First-principles data

With PBE, we obtain for NiAs-type MoN (#194) a volume of 10.0 Å³/atom. When MoN (P63mc) is measured, the volume is 10.01 Å³/atom (diffraction). Calculations on ordered WSe1.25Te0.75 (#156) with PBE+D3(BJ) yield a volume of 21.4 Å³/atom. With PET-MAD-S 1.6 (machine-learned potential), we obtain for arsenopyrite (FeAsS) ((100) plane strained biaxially by -2%) a volume of 13.8 Å³/atom. Experimentally, unstrained FeAsS (P21/c) has a volume of 14.62 Å³/atom (diffraction). With PET-OMat-S+D3(BJ) (machine-learned potential), we obtain for LiCa2LuTi4O12 (#139) (4 GPa) a volume of 11.1 Å³/atom. With PBEsol, we obtain for CsSnI2Br perovskite (#123) (uniaxial [100] strain of +0.75%) a volume of 44.2 Å³/atom. With MACE-MPA-0 (machine-learned potential), we obtain for ordered Cd0.25Zn0.75O (#156) a volume of 13.5 Å³/atom. With PBE+U, we obtain for ScAg2FeF7 (#74) a volume of 15.0 Å³/atom. Calculations on Hf4AuCu (C2/m) (-2% biaxial strain in the (001) plane) with PBE yield a volume of 19.3 Å³/atom. With MACE-MPA-0 (machine-learned potential), we obtain for 27R-SiC (R3m) (-1.2% biaxial strain in the (0001) plane) a volume of 10.4 Å³/atom. Experimentally, unstrained SiC (27-layer polytype, R3m) has a volume of 10.34 Å³/atom (diffraction). With PET-OMAD-S (machine-learned potential), we obtain for ZrAl3-type Pd3Tl (#139) ((110) plane strained biaxially by +1.5%) a volume of 16.3 Å³/atom. With PBE, we obtain for TiCoIrAl (#47) a volume of 13.6 Å³/atom. With PBEsol, we obtain for HfTiN (#65) (uniaxial [010] strain of -3%) a volume of 13.3 Å³/atom. Calculations on ordered Ba0.75Sr0.25SnO3 (#25) with PBE yield a volume of 14.9 Å³/atom. Calculations on LiBiSe3 (R-3c) with MACE-MPA-0 (machine-learned potential) (remark: doubtful: it relaxed to a cell whose proportions differ from the given one's by over 8%) yield a volume of 26.0 Å³/atom. Calculations on MgFeO2 (#47) ((001) plane strained biaxially by -0.5%) with PBE yield a volume of 9.8 Å³/atom. Calculations on Fe2CoPt5Ni2 (#99) ((100) plane strained biaxially by +0.5%) with PET-OMat-S (machine-learned potential) yield a volume of 13.7 Å³/atom. With GFN1-xTB (tight binding), we obtain for Ga5AlAs6 (P-4m2) (at 6 GPa) a volume of 21.7 Å³/atom. Calculations on YAlO3 (#160) with PBEsol yield a volume of 12.1 Å³/atom. When YAlO3 (P63/mmc) is measured, the volume is 12.34 Å³/atom (diffraction). With revPBE, we obtain for PbSnZr2O6 (P4/mmm) a volume of 14.8 Å³/atom. With PBEsol, we obtain for ordered Sn0.25Ge0.375Si0.375 (#8) a volume of 24.4 Å³/atom. Calculations on HfSiO4 (#186) with PBE yield a volume of 23.3 Å³/atom. Measurements on HfSiO4 (I41/amd) find a volume of 10.73 Å³/atom (diffraction). Calculations on BaSe3 (#113) with WC yield a volume of 27.1 Å³/atom. Experiment gives it a volume of 28.15 Å³/atom (diffraction). With LDA, we obtain for W3VS8 (Imm2) (-0.5% uniaxial strain along [100]) a volume of 16.5 Å³/atom. With PBE, we obtain for Ti2Co3Pt3 (#194) a volume of 13.7 Å³/atom. With PET-OMAD-S (machine-learned potential), we obtain for NbMo (#35) ((001) plane strained biaxially by -1.5%) a volume of 16.1 Å³/atom. With PBEsol, we obtain for MgZn2O3 (#12) (uniaxial [100] strain of -0.8%) a volume of 9.6 Å³/atom. With PBE, we obtain for CuIn2GeO6 (#187) (remark: doubtful) a volume of 12.4 Å³/atom. Calculations on ordered Sn0.25Si0.25Ge0.5 (#160) (uniaxial [0001] strain of -1.6%) with PBE yield a volume of 25.5 Å³/atom. Calculations on hexagonal MnSb with PBE yield a volume of 20.3 Å³/atom. Experimentally, it has a volume of 21.26 Å³/atom (diffraction). Calculations on Mn3CoPdNi (#99) with PBE yield a volume of 13.2 Å³/atom. With MACE-MPA-0 (machine-learned potential), we obtain for Pb4S2SeTe (R3m) (-1% biaxial strain in the (0001) plane) a volume of 29.7 Å³/atom. With PBEsol, we obtain for Cr3MoAs4 (#10) a volume of 15.7 Å³/atom.